| Formula | Space group | Case | Method | Remark | Result | experiment |
|---|---|---|---|---|---|---|
| open-framework Si (Si24) | - | - | DFT-r2SCAN | - | bulk modulus 84 GPa | bulk modulus 91 GPa (powder, synchrotron X-ray diffraction in a diamond anvil cell) |
| In2Te3Se2 | C2/m | - | r²SCAN+rVV10 | - | volume 31 Å³ per atom | - |
| RhIrWO6 | P321, trigonal | - | r²SCAN+U with the gap of HSE06, with independent particles | - | film's extinction coefficient k at 365 nm 1.83; film's refractive index n at 365 nm 3.44 | - |
| Ru3OsGa4Al4 | C2, monoclinic | - | Meep, on r²SCAN with the gap of HSE06 | - | wire-grid extinction ratio at 365 nm 46.6 dB | - |
| LiMg4Cd4 | P-3m1 | - | DFT-r2SCAN | - | density 4.96 g/cm³; cohesive energy 1.53 eV/atom; states at Fermi level 0.282 per eV per atom | - |
| LiWN2 | P63/mmc, hexagonal | - | rev-vdW-DF2 | - | net magnetic moment 0.0 μB per atom | - |
| BaMgHgSb2 | Pnma, orthorhombic | temperature: 600, bands: hse06, carriers: electrons, doping: 19 | AMSET without the carriers' screening of phonons (r²SCAN's bands fitted to HSE06's, with spin-orbit coupling) | - | mobility of electrons at 600 K by AMSET 51 cm²/(V s); mobility of electrons at 600 K by AMSET along the second-best axis 40 cm²/(V s); share of polar phonons in the pure crystal's scattering of electrons at 600 K 95 %; rate at which polar phonons scatter electrons in the pure crystal at 600 K 114.0 per ps; mobility with 10¹⁹ electrons per cm³ at 600 K by AMSET 48 cm²/(V s); conductivity with 10¹⁹ electrons per cm³ at 600 K by AMSET 78 S/cm | - |
| Co3Be13Al2 | I-4m2 | spin-orbit: if heavy | phonons alone in r²SCAN, at 300 K | - | phonon-limited resistivity at 300 K 19.80 μΩ cm; mean free path of electrons at 300 K in r2SCAN, with any correction for spin-orbit coupling 11.9 nm | - |
| Ca3Ni8ScO16 | Pm | - | DFT-r2SCAN | - | bulk modulus 197 GPa | - |
| Sr2Ga2O5 | Ima2 | - | DFT-HSE06 | - | formation energy -2.4 eV per atom | - |
| Au3AsS3 | P-3m1, trigonal | - | r²SCAN+rVV10 | - | lattice thermal conductivity in its best direction at 300 K by the Boltzmann equation in r2SCAN 1.19 W/(m K) | - |
| 3R-LaCuO2 | - | - | r²SCAN+U | - | density 5.36 g/cm³ | - |
| Na3PO4 | I-42m, tetragonal | - | DFT-r2SCAN | - | bulk modulus 59 GPa | - |
| CuNb2O6 | Pbcn, orthorhombic | - | r²SCAN+U | - | volume 11 Å³ per atom | volume 11.26 Å³/atom (diffraction) |
| Bi4MoTeO12 | P21, monoclinic | - | DFT-r2SCAN | - | density 8.59 g/cm³; energy above competing phases 22 meV/atom; cohesive energy 4.32 eV/atom | - |
| (110)-oriented Ba3Al7Si16 surface | P-43n, cubic | - | DFT-r2SCAN | - | surface energy 0.9 J/m² | - |
| NiNbSbO6 | P-421m | - | r²SCAN+U | without LO-TO splitting | highest zone-center phonon frequency 878 cm⁻¹ | - |
| Fe2TiSb | Fm-3m | double counting: fixed, bands: r2scan, kelvin: 600 | r²SCAN+DMFT at 600 K with a fixed double counting, paramagnetic, with an assumed rate for phonons | - | resistivity at 600 K by DMFT 405 μΩ cm | - |
| (210)-oriented Sb4O4BrF3 surface | P-1, triclinic | - | r²SCAN+rVV10 | - | surface energy 0.2 J/m² | - |
| Li5Ge3 | P63/mcm, hexagonal | - | r²SCAN, for the best-conducting or the mean polarisation | above a zero of ε1 at 0.55 eV that is too damped to count | energy of the lowest plasmon for the best-conducting or the mean polarisation 13.96 eV | - |
| MgAl2HfN4 | Pc, monoclinic | - | DFT-r2SCAN | - | volume 12 Å³ per atom | - |
| Ti6C5 | C2/m, monoclinic | - | DFT-r2SCAN | - | density 4.72 g/cm³; energy above competing phases -23 meV/atom; cohesive energy 7.00 eV/atom; states at Fermi level 0.27 per eV per atom | - |
| ScZrTi | P-6m2 | - | DFT-r2SCAN | - | density 4.80 g/cm³; cohesive energy 4.73 eV/atom; states at Fermi level 0.918 per eV per atom | - |
| CoBO3 | R-3c, rhombohedral | wavelength: 193 | DFT-HSE06 | - | refractive index at 193 nm on HSE06's bands 2.30; birefringence at 193 nm on HSE06's bands 0.067 | - |
| PtAlO2 | R-3m, rhombohedral | - | DFT-r2SCAN | - | net magnetic moment 0.0 μB per atom | - |
| zinc blende GaP | F-43m, cubic | carriers: holes | full matrix elements in PBEsol, on HSE06's bands | - | hole mobility from full matrix elements 260 cm²/(V s) | - |
| La6Al14Sn18Ge2Sb19 | P-3m1, trigonal | pair: Ge Sn | PET-MAD, in a cluster expansion on structures that the potential relaxed and DFT didn't | - | disordering temperature by a learned potential's cluster expansion 280 K; temperature of full disorder by a learned potential's cluster expansion 1220 K; share of antisites at 1000 K by a learned potential's cluster expansion 78.4 %; ordering energy by a learned potential's cluster expansion 3 meV per atom | - |
| Sr3As4 | Fdd2, orthorhombic | - | DFT-HSE06 | - | net magnetic moment 0.0 μB per atom | - |
| Mg2Fe3Si3N8 | P1, triclinic | - | DFT-r2SCAN | - | formation energy -0.9 eV per atom | - |
| SrSeO3 | P21/m, monoclinic | - | G0W0 with the Bethe-Salpeter equation (from r²SCAN) | - | calculated optical gap by G0W0 and the Bethe-Salpeter equation 5.48 eV; energy of the lowest direct exciton by G0W0 and the Bethe-Salpeter equation 5.48 eV; calculated binding energy of the exciton that the optical gap counts 0.89 eV | - |
| Zn8TeSe7 | F-43m | - | DFT-HSE06 | - | lattice thermal conductivity along a at 300 K by the Boltzmann equation in HSE06 12.72 W/(m K); lattice thermal conductivity along b at 300 K by the Boltzmann equation in HSE06 12.72 W/(m K); lattice thermal conductivity along c at 300 K by the Boltzmann equation in HSE06 12.72 W/(m K); free path beyond which half of the heat is carried at 300 K by the Boltzmann equation in HSE06 128.1 nm; mean lattice thermal conductivity with one isotope of each element at 300 K by the Boltzmann equation in HSE06 13.31 W/(m K); share of the heat-carrying phonons' scattering that is by four-phonon collisions at 300 K by the Boltzmann equation in HSE06 13.9 % | - |
| MgZn3GaAsSe4 | R3m | start: r²SCAN, carriers: electrons | G0W0@r²SCAN | - | electron mass by G0W0, in the lightest direction 0.11 mₑ; electron mass by G0W0, in the heaviest direction 0.17 mₑ; assured density-of-states mass of the electrons by G0W0 0.12 mₑ; complexity factor of the electrons by G0W0 1; assured complexity factor of the electrons by G0W0 1 | - |